{"formula": "2H-aluminum phosphide", "case": "(0001) in-plane biaxial strain of +1%", "xc": "GGA-PBE", "strain energy [meV per atom]": 2.381, "average in-plane normal stress (+ tensile, − compressive) [GPa]": 1.774}
{"formula": "tantala", "sg": "Cmmm", "case": "uniaxially strained by +3% along [100]", "xc": "HSE06@PBE", "theoretical minimum vertical band gap [eV]": 4.414, "experimental value": "unstrained Ta2O5 (Amm2): band gap = 4.0 eV (powder, diffuse reflectance)"}
{"formula": "ordered Hg0.5Zn0.5Te", "sg": "P-4m2", "case": "uniaxially strained by -2.25% along [110]", "xc": "GGA-PBE", "lowest q = 0 optical phonon frequency ν_opt (minus sign if imaginary) [1/cm]": 29.33}
{"formula": "Sn3CGe2", "sg": "Cm", "xc": "PET-MAD-S 1.6 (machine-learned potential)", "Hill-averaged shear modulus GH [GPa]": 32.78, "E_VRH [GPa]": 84.13, "νH": 0.283, "hardness (Vickers, empirical estimate) [GPa]": 4.949, "polycrystalline P-wave velocity [km s⁻¹]": 4.280, "polycrystalline shear wave velocity [km s⁻¹]": 2.353}
{"formula": "SbAlNAs", "sg": "P3m1", "xc": "PET-OMat-S (machine-learned potential)", "remark": "without LO-TO splitting", "highest optical phonon frequency at Γ [1/cm]": 581}
{"formula": "ScTaPt2", "sg": "Amm2", "xc": "AM05", "DOS within ~0.2 eV of EF [states/eV per atom]": 0.647, "average Fermi velocity [10⁵ m/s]": 3.247}
{"formula": "Pb3HfTi2O9", "sg": "Cmmm", "xc": "GGA-PBEsol", "theoretical Eg [eV]": 2.07}
{"formula": "ordered ScGa0.5Al0.5O3", "sg": "P-6m2", "case": "(0001) in-plane biaxial strain of -3.6%", "xc": "GW (G₀W₀@PBE)", "theoretical Eg [eV]": 5.42}
{"formula": "GaBP2", "sg": "P3m1", "case": "ε = +2% along [0001], all other strain components zero", "xc": "GGA-PBE", "remark": "without LO-TO splitting", "highest optical phonon frequency at Γ [1/cm]": 668}
{"formula": "Sn2AsBr", "sg": "Amm2", "case": "uniaxially strained by -3% along [100]", "xc": "rev-vdW-DF2", "lattice parameter a [Å]": 4.128, "b [Å]": 4.407, "c-axis lattice parameter [Å]": 12.07, "D_calc [g/cm³]": 5.933, "mean distance to the closest neighbouring atom [Å]": 2.842, "minimum distance from As to its nearest neighbors [Å]": 2.649}
{"formula": "ordered Ge0.3Si0.7", "sg": "Cm", "case": "uniaxially strained by +1.2% along [100]", "xc": "GGA-PBE", "harmonic average of the effective mass of holes over crystal directions [m₀]": 0.173, "strain energy [meV per atom]": 1.377, "uniaxial normal stress (compression negative) [GPa]": 1.747}
{"formula": "Heusler LuCu2In", "xc": "GGA-PBEsol", "volume [Å^3/atom]": 16.7, "experimental value": "volume = 17.24 Å³/atom (diffraction)"}
{"formula": "ScBi2SbTe6", "sg": "R3m", "case": "(0001) in-plane biaxial strain of +2.4%", "xc": "LDA", "theoretical Eg [eV]": 0.32}
{"formula": "ordered Ga0.5In1.5O3", "sg": "R3", "xc": "GGA-PBEsol", "conduction-band effective mass [m₀]": 0.16}
{"formula": "In2NAs", "sg": "R3m", "xc": "PET-OMat-S (machine-learned potential)", "volume [Å^3/atom]": 22.3}
{"formula": "GaAl2N3", "sg": "P63mc", "xc": "HSE", "theoretical Eg [eV]": 4.74, "experimental value": "GaAl2N3 (alloy, P63mc): band gap = 4.87 eV (film, optical transmittance and reflectance)"}